{"formula": "GaN2Sc", "sg": "No. 123", "case": "+1% (100) biaxial strain, out-of-plane dimension fixed", "xc": "PBE", "strain-induced change in total energy [meV per atom]": 3.039, "mean biaxial stress (tension positive) [GPa]": 4.588}
{"formula": "GeO8Si3", "sg": "No. 65", "xc": "r2SCAN+rVV10", "harmonic average of the effective mass of holes over crystal directions [m0]": 1.250}
{"formula": "cubic ZrO2", "sg": "Fm-3m", "observed": "ZrO2 (monoclinic, P21/c): smallest direct gap 5.3 eV (electron energy loss spectroscopy)", "xc": "LDA", "calculated minimum direct band gap [eV]": 3.662}
{"formula": "AgAlCuPt", "sg": "No. 216", "xc": "PBE", "E_form [eV/atom]": -0.29}
{"formula": "LiSbSe2", "sg": "No. 8", "xc": "PET-MAD-S 1.6 (machine-learned potential)", "lowest zone-centre optic mode frequency (negative when imaginary) [cm-1]": -27.09}
{"formula": "bismuth telluride", "case": "sheet, both in-plane lattice constants changed by +1%", "xc": "PBE+D3(BJ)", "lowest zone-centre optic mode frequency (negative when imaginary) [cm-1]": 40.25}
{"formula": "Sn6PbSi3", "sg": "Cm", "case": "-3% uniaxial strain along [100]", "xc": "SevenNet-l3i5 (machine-learned potential)", "strain-induced change in total energy [meV per atom]": 4.148, "tension-positive uniaxial stress [GPa]": -1.372}
{"formula": "MgMn", "sg": "No. 221", "xc": "LDA", "remark": "not the ground state", "density of states N(E) averaged over approximately EF ± 0.2 eV [states/eV per atom]": 0.882, "average electron speed at the Fermi level [10⁵ m/s]": 2.737, "spin polarization near EF [%]": -31.06, "maximum local spin moment [Bohr magnetons]": 3.150}
{"formula": "AlRhCu2", "sg": "P4/mmm", "xc": "PBE", "density of states N(E) averaged over approximately EF ± 0.2 eV [states/eV per atom]": 0.256, "average electron speed at the Fermi level [10⁵ m/s]": 6.373}
{"formula": "Hg3In2S6", "sg": "No. 156", "xc": "rev-vdW-DF2", "calculated E_gap [eV]": 0.00}
{"formula": "EuLaO3", "sg": "No. 156", "xc": "LDA", "maximum local spin moment [Bohr magnetons]": 6.093}
{"formula": "As3Ga5P2", "sg": "No. 44", "xc": "PBEsol", "V/N [Å3/atom]": 21.6}